Computed values

Task: estimate the PBE result for Cd₂ZnSe₃ (space group I4̄m2).
Answer: directional harmonic mean hole mass ⟨1/mh*⟩⁻¹ 0.160 m_0

In the lab, RbLiO (Pnma) shows a volume of 17.11 Å³/atom (diffraction).
Task: estimate the SCAN result for RbLiO (space group P6₃/mmc).
Answer: mean atomic volume 15.2 Å³/atom

Q: What does LDA give for Ga₂B₂N₃As (space group Pmm2)?
A: The theoretical energy gap is 1.08 eV.

Q: What does MACE-MPA-0 (machine-learned potential) give for ScCu₃In₂O₆ (space group C2/m)?
A: The enthalpy of formation is -1.67 eV per atom.

Q: What does PET-MAD-S 1.6 (machine-learned potential) give for CGeSi₄ (space group P3m1) (remark: without LO-TO splitting)?
A: The highest Γ-point phonon frequency is 676 cm⁻¹.

Q: What does PBE+D3 give for SnC₂O₆ (space group C222)?
A: The directional harmonic mean hole mass ⟨1/mh*⟩⁻¹ is 2.496 m_0.

Q: What does PBE+D3 give for ordered In₀.₈Al₀.₂As (space group I4̄m2) (uniaxial strain ε = -0.8% along [100])?
A: The mean atomic volume is 27.8 Å³/atom.

Experiment gives GaN (P63mc) a formation enthalpy of -100 kJ/mol.
Q: What does optB88-vdW give for zinc-blende gallium nitride?
A: The enthalpy of formation is -0.75 eV per atom.

Q: What does GW (G0W0 from PBE) give for CuSbOSe (space group R3m) (remark: doubtful: the k-points may have missed a band edge, or a crossing of bands)?
A: The theoretical energy gap is 0.73 eV.

Q: What does PET-OMat-S+D3(BJ) (machine-learned potential) give for Zr₃Si₃N₈ (space group R3)?
A: The G_VRH is 74.61 GPa, the Hill-averaged Young's modulus is 192.4 GPa, the elastic modulus C11 is 234.2 GPa, the elastic modulus C12 is 94.98 GPa, the elastic modulus C13 is 96.23 GPa and the elastic modulus C33 is 344.4 GPa.

Task: estimate the PBE result for Li6SiWS8 (space group P-42m).
Answer: mean atomic volume 27.3 Å³/atom

Q: What does PBE+D3 give for GaAl₆SbAs₆ (space group Imm2) (remark: doubtful)?
A: The directional harmonic mean hole mass ⟨1/mh*⟩⁻¹ is 0.218 m_0.